Experimentally, SrSe (Fm-3m) at ambient pressure has a volume of 30.23 Å³/atom (diffraction).
Task: estimate the rSCAN result for rock salt SrSe (at 4 GPa).
Answer: cell volume per atom 28.6 Å3/atom

Q: What does PET-MAD-S 1.6 (machine-learned potential) give for ordered Ga0.6Al0.4Sb (R3m, No. 160) (+3% biaxial strain in the (0001) plane)?
A: The cell volume per atom is 30.5 Å3/atom.

Q: What does MEAM (force field) give for NiCu4 (R-3m, No. 166) (-1.2% uniaxial strain along [0001])?
A: The cell volume per atom is 11.5 Å3/atom.

Q: What does GFN1-xTB (tight binding) give for Sn2GeSi7 (Cm) (+1% biaxial strain in the (010) plane)?
A: The cell volume per atom is 24.1 Å3/atom.

Q: What does PBE give for ordered In0.25Ga0.25Al0.5N (Pm, No. 6) (+2% biaxial strain in the (001) plane)?
A: The cell volume per atom is 12.5 Å3/atom.

Task: estimate the PET-OMat-S (machine-learned potential) result for MnFe2 (P-3m1, No. 164) (-1% biaxial strain in the (0001) plane).
Answer: cell volume per atom 11.0 Å3/atom

Q: What does PBEsol give for TaNbO5 (C2/m, No. 12) (at 4 GPa)?
A: The cell volume per atom is 13.5 Å3/atom.

Task: estimate the PBE result for Pt5RuGe2Si (Pm) (-2% biaxial strain in the (100) plane).
Answer: cell volume per atom 15.3 Å3/atom

Experiment gives Au (Fm-3m) at ambient pressure a volume of 16.88 Å³/atom (293 K, diffraction).
Q: What does LDA give for Au (Fm-3m) (at 7.5 GPa)?
A: The cell volume per atom is 16.0 Å3/atom.

Q: What does rigid-ion Morse (force field) give for Mg2TiGeO6 (R3, No. 146)?
A: The cell volume per atom is 10.2 Å3/atom.

Task: estimate the GFN1-xTB (tight binding) result for HfSi7C8 (P3m1, No. 156).
Answer: cell volume per atom 11.9 Å3/atom

Task: estimate the PW91 result for ordered Hf0.5Zr0.5Se2 (P-4m2, No. 115).
Answer: cell volume per atom 24.1 Å3/atom